{"compound": "FeCoP2", "space_group": "P21/m", "method": "r2SCAN meta-GGA", "volume [Å³ per atom]": 11.2}
{"compound": "Co8Ge", "space_group": "I4/mmm", "method": "r2SCAN meta-GGA", "volume [Å³ per atom]": 11.2}
{"compound": "KTlLa4O4Te3", "space_group": "I4mm", "method": "r2SCAN meta-GGA", "volume [Å³ per atom]": 25.3}
{"compound": "MoOsIr3", "space_group": "C2/m", "system": "spin-restricted", "method": "r2SCAN meta-GGA", "volume [Å³ per atom]": 14.3}
{"compound": "Ac2CuO4", "space_group": "I4/mmm", "method": "r2SCAN meta-GGA", "volume [Å³ per atom]": 15.0}
{"compound": "HfNb3S6", "space_group": "P6322", "method": "r2SCAN meta-GGA", "volume [Å³ per atom]": 18.8}
{"compound": "BaCu2O2", "space_group": "I41/amd", "method": "r2SCAN meta-GGA", "volume [Å³ per atom]": 16.5, "observed": "volume 16.48 Å³/atom (diffraction)"}
{"compound": "V13O33", "space_group": "Cm", "method": "r²SCAN+U", "volume [Å³ per atom]": 15.0}